{"formula": "monoclinic sodium manganese dioxide", "xc": "PBE+U", "net moment [μB per atom]": 0.0}
{"formula": "LiFeSiO4", "sg": "I-4", "xc": "r2SCAN+rVV10", "net moment [μB per atom]": 0.0}
{"formula": "monoclinic Ba2UHfO6", "sg": "C2/m", "xc": "r2SCAN+U", "remark": "the magnetic order is undecided", "net moment [μB per atom]": 0.0}
{"formula": "orthorhombic MoSbCl8", "sg": "Immm", "xc": "r2SCAN+U+rVV10", "volume [Å³ per atom]": 26}
{"formula": "tetragonal Ba2ClF3", "sg": "P4/nmm", "xc": "DFT-PBEsol", "net moment [μB per atom]": 0.0}
{"formula": "cubic ZrIrBi", "sg": "F-43m", "xc": "DFT-HSE06", "theoretical least direct gap [eV]": 0.98}
{"formula": "half-Heusler ZrPdGe", "sg": "F-43m", "xc": "DFT-r2SCAN", "energy of formation [eV per atom]": -0.9}
{"formula": "PbO", "sg": "P-421m", "xc": "DFT-HSE06", "theoretical least direct gap [eV]": 2.94, "measured": "PbO (P4/nmm): smallest direct gap = 2.84 eV (300 K, optical absorption)"}